Simulation summary

| Formula | Space group | System | Functional | V/N [Å^3/atom] | experimental value |
|---|---|---|---|---|---|
| ordered Sc0.25Al0.25Ga0.5N | No. 160 | (0001) plane strained biaxially by +0.8% | PBE | 10.0 | - |
| SnAl3IrMn3 | No. 187 | (0001) plane strained biaxially by -0.8% | PBE | 14.2 | - |
| ZnSiN2 | No. 187 | - | r2SCAN | 11.6 | - |
| Y4Te2Se | No. 166 | - | PBE | 29.1 | - |
| TiO2(B) | C2/m | +0.75% biaxial strain in the (100) plane | MACE-MPA-0 (machine-learned potential) | 12.4 | unstrained TiO2 (P42/mnm): volume = 10.41 Å³/atom (diffraction) |
| TiZnO3 | No. 33 | (001) plane strained biaxially by +3% | PET-OMat-S+D3(BJ) (machine-learned potential) | 10.5 | - |
| ordered CaS0.5Se0.5 | No. 187 | - | r2SCAN | 30.0 | - |
| Sc3GaSi | Pm-3m | - | PBE+rVV10L | 24.3 | - |
| CaCsI2Br | No. 47 | (001) plane strained biaxially by -2% | PBEsol | 39.8 | - |
| ordered Mg0.25Zn0.75O | No. 8 | (001) plane strained biaxially by +1.5% | PBE | 12.5 | - |
| orthorhombic MgSiN2 | - | (100) plane strained biaxially by -3% | SevenNet-0+D3(BJ) (machine-learned potential) | 10.2 | - |
| CrZrHfN3 | No. 107 | - | SevenNet-0 (machine-learned potential) | 11.2 | - |
| ZnLi | No. 221 | - | LDA | 13.2 | ZnLi (Fd-3m): volume = 15.14 Å³/atom (diffraction) |
| HfZnP2 | No. 160 | pressure: 1 GPa | PBEsol | 21.7 | - |
| TiSi | No. 65 | - | PBEsol | 14.1 | - |
| L12 Pt3Zn | Pm-3m | - | PBEsol | 14.5 | volume = 14.75 Å³/atom (diffraction) |